DFT (PBEsol) predicts that L12 TiRh3 has a volume of 13.7 Å³ per atom. As measured, it has a volume of 13.96 Å³/atom (diffraction).
PET-OMAD-S (machine-learned potential) predicts that BaSrCuP2 (Cmc21, no. 36) (-1% biaxial strain parallel to (001)) has a volume of 25.5 Å³ per atom.
r²SCAN+rVV10 predicts that Hf2CoCu3Al2 (P3m1, no. 156) (-0.8% [11-20] uniaxial strain) has a volume of 14.6 Å³ per atom.
TM predicts that YCuSi (P4/nmm) (at 6 GPa) has a volume of 17.0 Å³ per atom. In experiments on YCuSi (P63/mmc) at ambient pressure, the volume is 18.49 Å³/atom (diffraction).
DFT (PBEsol) gives V6Cr5Zn (Immm, no. 71) a volume of 12.1 Å³ per atom.
MACE-MPA-0+D3(BJ) (machine-learned potential) gives PtZr3S6Se2 (R-3m, no. 166) a volume of 22.4 Å³ per atom.
r²SCAN+SOC predicts that TaSiGe (P3112, no. 151) (-2.4% [0001] uniaxial strain) has a volume of 15.0 Å³ per atom.
DFT (PBEsol) gives CoPt2Ni5 (I4/mmm, no. 139) (+1.5% [001] uniaxial strain) a volume of 11.7 Å³ per atom.
MS0 predicts that TiFe2In (P4/mmm, no. 123) (remark: doubtful) has a volume of 15.0 Å³ per atom.
GFN1-xTB (tight binding) gives rhombohedral Bi2Se3 a volume of 25.7 Å³ per atom. In experiments on it, the volume is 28.38 Å³/atom (diffraction).
r2SCAN meta-GGA predicts that BeZn4S3Se2 (R3m, no. 160) has a volume of 19.8 Å³ per atom.
r2SCAN meta-GGA predicts that In6AlSb3As4 (R3m, no. 160) has a volume of 24.6 Å³ per atom.
BLYP gives TaCoPtAl (F-43m, no. 216) a volume of 15.4 Å³ per atom.
WC predicts that TiGe2 (I4/mmm) has a volume of 15.8 Å³ per atom. When TiGe2 (Fddd) is measured, the volume is 15.97 Å³/atom (diffraction).
MACE-MPA-0 (machine-learned potential) gives InGaAl2N4 (P3m1, no. 156) a volume of 12.2 Å³ per atom.
DFT (PBEsol) predicts that Ti2TaV3C4 (P-3m1) has a volume of 11.4 Å³ per atom.
r2SCAN meta-GGA gives Zn2Hg2SSe3 (R3m, no. 160) a volume of 25.1 Å³ per atom.
MACE-MPA-0 (machine-learned potential) gives CsHg (Pm-3m, no. 221) a volume of 50.6 Å³ per atom.
TM predicts that Pb3In2O6 (I4/mmm, no. 139) has a volume of 16.1 Å³ per atom.
DFT (PBEsol) gives WSi (P4/nmm) a volume of 13.9 Å³ per atom.
Stillinger-Weber (force field) predicts that Hg5ZnS2Te4 (P3m1, no. 156) has a volume of 29.6 Å³ per atom.
DFT (PBEsol) gives LuBi3Mo4N12 (C2, no. 5) a volume of 15.2 Å³ per atom.
HSE06 hybrid DFT predicts that KBe2F5 (C2, no. 5) has a volume of 13.8 Å³ per atom.
DFT (PBEsol) gives Ti4AuC2As (P-6m2, no. 187) (+3% [11-20] uniaxial strain) a volume of 13.3 Å³ per atom.